According to HSE06+D3(BJ), CrIrTe (Cmcm) (remark: without LO-TO splitting) has a highest Γ-point phonon frequency of 377 cm-1.
According to MACE-MPA-0 (machine-learned potential), the Ce-Ni-Cd compound CeNiCd (P-62m) has a C44 of 39.38 GPa, a ν_VRH of 0.343, an aggregate compressional wave velocity V_P of 3.560 km s⁻¹, a v_t (polycrystal) of 1.741 km s⁻¹ and a Debye temperature (elastic) of 210.9 K.
At the HSE06 level, Sn2TeO5 (P-421c) shows a theoretical density of 5.064 g/cc, an average nearest-neighbor distance of 1.934 angstrom, a cell length a of 10.49 angstrom, a c of 10.60 angstrom and an average Te-site bond length (4 nearest neighbors) of 1.845 angstrom.
According to HSE06, the Fe-Pt compound Fe3Pt2 (P63/mmc) (remark: doubtful: it includes the strain energy of another functional's geometry) has a formation energy of 0.05 eV/atom.
According to r2SCAN, ZrSnSe2S2 (P-4) (under 1.5 GPa pressure) has a volume change of -9.178 %.
At the HSEsol level, L10 AuCu (+1.6% strain applied along the [110] axis) shows a computed E_g of 0.00 eV.
At the HSE06 level, B5PAs2Sb2 (I-4m2) shows a computed direct gap E_g,dir of 1.193 eV.
According to MACE-MPA-0 (machine-learned potential), the Fe-Ni compound FeNi6 (R-3m) has a C44 of 76.89 GPa, a ν_VRH of 0.306, an aggregate compressional wave velocity V_P of 6.043 km s⁻¹, a v_t (polycrystal) of 3.193 km s⁻¹ and a Debye temperature (elastic) of 476.6 K.
According to MACE-MPA-0 (machine-learned potential), ZrGeO4 (P21/c) (remark: without LO-TO splitting) has a highest Γ-point phonon frequency of 733 cm-1. When ZrGeO4 (I41/a) is measured, the highest zone-centre phonon is 802 cm⁻¹ (powder, Raman spectroscopy).
At the PET-OMat-S (machine-learned potential) level, Ti2TaMoNi2 (P4mm) shows a lowest zone-center optical phonon frequency (negative if imaginary) of 68.60 cm-1.
At the rev-vdW-DF2 level, ordered Hf0.5Zr0.5S3 (Pm) shows an optical reflectance for 589 nm light of 27.60 %, a n at 589 nm of 3.168, an extinction coefficient at 589 nm of 0.361, a n at 193 nm of 2.138 and an extinction coefficient at 193 nm of 2.099.
At the rVV10 level, CO2 (P42/mnm) (at 2 GPa) (remark: without LO-TO splitting) shows a highest Γ-point phonon frequency of 2279 cm-1. Experimentally, CO2 (alpha-CO2 (cubic), Pa-3) has a highest zone-centre phonon of 2344 cm⁻¹ (film, 65 K, infrared transmission spectroscopy).
At the r2SCAN level, SrTa4O11 (P6322) (at 8 GPa) shows an average volume per atom of 12.7 Å³/atom. In experiments on SrTa4O11 (P6322) at ambient pressure, the volume is 13.05 Å³/atom (295 K, diffraction).
At the PBEsol level, the Nb-Ni-Pt compound Nb8Ni3Pt (C2/m) shows an incompressibility of 205 GPa.
At the LDA level, C12H14N4O2 (P21/c) shows a computed E_g of 3.07 eV.
At the HSE06 level, AgGaSeSO8 (C2/m) (C2/m ordered phase, 100% dissimilar pairs) shows a median energy of optical transitions of 12.28 eV.